First-principles data

Calculations on tetragonal Ra2YPaO6 [I4/m] (temperature: 1600) with PET-MAD, by classical dynamics at 300 K yield a linear CTE at 300 K (MD, universal potential) of 11.0 ppm/K.
With PBE, we obtain for hexagonal YCuSi [P-62m] an E_form of -0.62 eV per atom.
With r2SCAN, we obtain for Cr2Te3 [P-31c] a net magnetization of 1.21 μB/atom. As measured, it has a net moment of 0.8 μB/atom (from magnetisation measurements).
Calculations on monoclinic bismuth manganite [C2/c] with r²SCAN+U yield an E_form of -1.69 eV per atom.
With r2SCAN, we obtain for marcasite-type ruthenium diphosphide a mass per unit volume of 6.19 g/cm^3, an energy relative to competing phases of -76 meV/atom and an E_coh of 5.05 eV per atom. In the lab, it shows a density of 6.256 g/cm³ (loellingite, 298 K).
Calculations on monoclinic Li2MgNi2O5 [Cm] with r2SCAN yield a maximum local magnetic moment of 1.36 μ_B, a μ_0M_s of 0.28 T, an abs(P(E_F)) of 100 % and an energy by which FM order is favored over the best competing order of 4.6 meV per magnetic atom.
Calculations on ScCrB4 [Pbam] with r2SCAN yield a net magnetization of 0.00 μB/atom.
With PBE, we obtain for tetragonal ZnNi2O4 [I41/amd] a maximum local magnetic moment of 0.79 μ_B, a μ_0M_s of 0.33 T, an abs(P(E_F)) of 100 % and an energy by which FM order is favored over the best competing order of 7 meV per magnetic atom.
Calculations on orthorhombic KAuTe [Pmma] with r2SCAN yield an E_form of -0.77 eV per atom.
Calculations on monoclinic NaLi2AlF6 [Pc] (compare: mixture) with RPBE against the same mixture yield a RPBE energy relative to the mixture of competing phases of 36 meV/atom.
Calculations on triclinic SmMoTe5 [P-1] with r2SCAN (remark: 4f levels left out) yield a theoretical band gap E_g of 0.00 eV.
Calculations on tetragonal Eu2O2Te [I4/mmm] with r2SCAN yield a mass per unit volume of 7.27 g/cm^3, an E_coh of 5.15 eV per atom and a D(E_F) of 1.03 per eV per atom.
Calculations on rhombohedral MnTcO3 [R32] with r²SCAN+U yield an E_form of -1.85 eV per atom.
With r²SCAN+U, we obtain for MgCrTi2O6 [P1] an E_form of -2.99 eV per atom.
Calculations on trigonal Hf2VN3 [P-3m1] with r2SCAN yield a net magnetization of 0.00 μB/atom.
With r2SCAN, we obtain for Mn2FeSe4 [I-42m] a mass per unit volume of 4.66 g/cm^3, an energy relative to competing phases of 107 meV/atom, an E_coh of 3.63 eV per atom and a D(E_F) of 0.35 per eV per atom.